According to PBEsol, Cd3Nb2P6S6Ta7 in P-62m has a calculated E_gap of 0.0 eV. According to HSEsol, MgO4SiZn in Pnma has a calculated E_gap of 5.2 eV. At the r2SCAN level, NNb3Os in Im-3 shows a calculated E_gap of 0.0 eV. According to r2SCAN, Si2Ti3 in P63/mmc has a calculated E_gap of 0.0 eV. According to HSE06, Ni4O9Ta2 in P-3c1 has a calculated E_gap of 4.7 eV. According to G0W0 with spin-orbit coupling, MgSi2Te6Ti in R3 has a calculated E_gap of 1.1 eV. According to HSE06, CuZrNS in R-3m has a calculated E_gap of 1.4 eV. At the HSE06 level, AlGeLaN4Sr in I-4 shows a calculated E_gap of 3.9 eV. At the r2SCAN level, Cu6KO8 in Pmmm shows a calculated E_gap of 0.0 eV. At the r²SCAN+U level, Al3UMo4O20 in P-1 shows a calculated E_gap of 1.0 eV. At the r²SCAN+rVV10 level, IrSiTe in Fdd2 shows a calculated E_gap of 0.9 eV. At the r2SCAN level, N5Sc2Ti2Zr in R3m (ISPIN = 1) shows a calculated E_gap of 0.0 eV. According to r2SCAN, CNb2Se2 in P-3m1 has a calculated E_gap of 0.0 eV. At the HSE06 level, Ni3O8V2 in Cmce shows a calculated E_gap of 4.0 eV. Measurements on it find a band gap of 2.35 eV (Kagome staircase, commensurate antiferromagnetic state, single crystal, 1.6 K, optical absorption). According to r2SCAN, Al6Ru5 in Immm has a calculated E_gap of 0.0 eV. According to HSE06, CoGaAl2O6 in P2/c has a calculated E_gap of 3.9 eV.